First-principles data

- Ca2TiMnO6 (P4/mmm, no. 123): DFT (LDA) (remark: not the ground state) mean atomic volume 10.5 Å³ per atom
- CoFe3 (P4/mmm, no. 123): MEAM (force field) mean atomic volume 11.7 Å³ per atom
- PtPdNi2Ge4 (Pm, no. 6), +2% biaxial strain parallel to (001): DFT-r2SCAN mean atomic volume 15.2 Å³ per atom
- RuV2NbO8 (Cm, no. 8), uniaxial [001] strain of +1.5%: PET-OMat-S (machine-learned potential) mean atomic volume 12.9 Å³ per atom
- Co3Ag3Sn2 (Pmm2, no. 25): PET-OMat-S (machine-learned potential) mean atomic volume 16.3 Å³ per atom
- SnGeTe2 (Pmn21), -0.8% biaxial strain in the (010) plane: optB88-vdW mean atomic volume 32.2 Å³ per atom
- rutile HfO2 (P4_2/mnm, no. 136): revPBE mean atomic volume 13.1 Å³ per atom [measured: HfO2 (P21/c): volume = 11.53 Å³/atom (diffraction)]
- ordered WS0.5Se1.5 (P3m1, no. 156): GFN1-xTB (tight binding) mean atomic volume 18.3 Å³ per atom